Simulation summary

[r²SCAN] hexagonal TaC (P63/mmc): energy relative to competing phases = 27 meV atom⁻¹
[r²SCAN] monoclinic Mn2FeGeO7(OH) (Pm): magnetic moment = 0.0 μ_B/atom
[r²SCAN+rVV10] trigonal Cs3Sb2F9 (P-3m1): V/N = 23 Å3/atom
[DD-RSH-CAM with spin-orbit coupling] rhombohedral NaCdCl3 (R-3): computed minimum direct energy gap less the fundamental gap with the dielectric-dependent range-separated hybrid DD-RSH-CAM = 0.09 eV
[r²SCAN+U] monoclinic FeNbCl6 (C2): V/N = 26 Å3/atom
[r²SCAN] cubic Fe7Sb (Im-3m): mass density = 8.24 g cm⁻³, energy relative to competing phases = 69 meV atom⁻¹, atomisation energy per atom = 4.33 eV per atom, density of states at the Fermi level = 0.43 per eV per atom
[GGA-PBE] rhombohedral Tm5Ag12In3 (R-3m), non-spin-polarized: bulk modulus = 80 GPa
[r²SCAN] tetragonal HfVSi (P4/nmm): E_form = -0.8 eV per atom
[G0W0 with spin-orbit coupling] orthorhombic CsLuZnO3 (Cmcm): computed VBM–CBM gap = 4.9 eV
[r²SCAN] RbNaBe2F6 (P21): magnetic moment = 0.0 μ_B/atom
[PBEsol+DMFT at 600 K, paramagnetic] rock-salt MnO (Fm-3m), double counting: following, kelvin: 600: DMFT band gap in the paramagnetic phase = 3.0 eV, largest long-lived local moment along one axis in paramagnetic DMFT = 4.8 Bohr magnetons, maximum root-mean-square z component of the instantaneous local moment in DMFT = 4.86 Bohr magnetons; vs expt.: MnO (Fm-3m): band gap = 3.6 eV
[r²SCAN] BaSi7P10 (P1): mass density = 2.87 g cm⁻³, energy relative to competing phases = -41 meV atom⁻¹, atomisation energy per atom = 4.18 eV per atom